Computed values

Calculations on the (100) surface of PtB (I4/mmm) (9.5 Å film) with r2SCAN+D3(BJ)-ATM+SOC yield an E_surf of 2.3 J/m^2.
With PBEsol+D3(BJ), we obtain for neutral H in an interstitial position (H_i) in B1 SrS (supercell of 32 atoms) a total spin magnetic moment of the cell of 1 Bohr magnetons and a largest atomic spin magnetic moment of 0.203 Bohr magnetons.
Calculations on a substitutional Ag dopant (Ag_Fe) in fcc Fe (Fm-3m) (on 1 of 27 sublattice sites) with SevenNet-0 (machine-learned potential) yield a substitutional energy of 1.2 eV.
With r2SCAN, we obtain for the niobium molybdenum chromium carbide NbMoCr3C2 (Cm) an electronic DOS in a window of about ±0.4 eV centered on the Fermi energy of 0.636 states/eV per atom, a Hill shear modulus of 137.6 GPa, a Young's modulus E in the Hill approximation of 358.1 GPa, a mixing energy relative to Mo2Cr3C2 and Nb2Cr3C2 in the C2/m structure of 4.072 meV/atom, a νH of 0.301 and a longitudinal wave velocity of the polycrystalline aggregate of 7.698 km/s.
Experiment gives undoped MnF2 (phase not stated) a band gap of 9.9 eV (polymorph uncertain). Calculations on a neutral Mn vacancy (V_Mn) in cotunnite-type MnF2 (supercell of 24 atoms) with HSE06 (remark: not the ground state; doubtful) yield a calculated largest gap near EF of 1.754 eV.
Calculations on the (001) facet of Au-Ag-In compound Au3Ag2In (P2/m) (19.2 Å thick) with r2SCAN yield an average nearest-neighbor distance of 2.865 angstrom, a film thickness t from the outermost nuclear positions of 17.87 angstrom and a shortest interatomic contact of 2.838 angstrom.
With HSE06, we obtain for the (100) facet of rubidium magnesium silver telluride RbMgAgTe2 (I-4m2) (6.7 Å thick) a calculated smallest valence-to-conduction band gap at the same k-point of 1.252 eV.
With r2SCAN, we obtain for the calcium magnesium vanadium oxide CaMg6VO8 (P4/mmm) a lattice constant a of 4.331 angstrom and a c of 8.577 angstrom.
With SOGGA, we obtain for a neutral O vacancy (V_O) (next to 2 Fe) in BaLa4FeCu4O13 (P4/m) (pure-element reservoirs, 46-atom supercell) (remark: doubtful: it includes the strain energy of another functional's geometry) a formation enthalpy of 2.6 eV.
With PET-MAD-S 1.6 (machine-learned potential), we obtain for Hg2ZnSTe2 (P3m1) a B0 of 45 GPa.
Calculations on a neutral Ag vacancy (V_Ag) in La-Au-Ag-Al compound LaAu2AgAl2 (P-3m1) (supercell of 24 atoms) with HSE12 yield an electronic DOS in a window of about ±0.4 eV centered on the Fermi energy of 0.401 states/eV per atom.
With PBEsol, we obtain for a (110)-oriented slab of niobium oxide NbO (ca. 10 Å thick, outermost niobium exchanged for antimony) a calculated energy gap of 0.0 eV.
With PBEsol, we obtain for a (110) film of Ru4CuAl5 (about 9 Å thick ({310} on the underlying cubic axes)) a lattice constant a of 3.040 angstrom, a lattice parameter b of 9.301 angstrom, an average nearest-neighbor distance of 2.509 angstrom and a vertical distance between the top and bottom atoms of 8.193 angstrom.
With r2SCAN, we obtain for a neutral F vacancy (V_F) (site 3 of 4) in thallium indium titanium fluoride TlInTiF6 (Cm) (supercell of 36 atoms) a total spin magnetic moment of the cell of 1 Bohr magnetons and a largest atomic spin magnetic moment of 0.541 Bohr magnetons.
Experimentally, NbTe2 (C2/m) has a volume of 26.20 Å³/atom (diffraction). Calculations on 1T-NbTe2 with rVV10 yield an average volume per atom of 28 Å3/atom.
Measurements on ScBO3 (R-3c) find a volume of 9.93 Å³/atom (diffraction). With PET-OMat-S (machine-learned potential), we obtain for calcite-type ScBO3 an average volume per atom of 10 Å3/atom.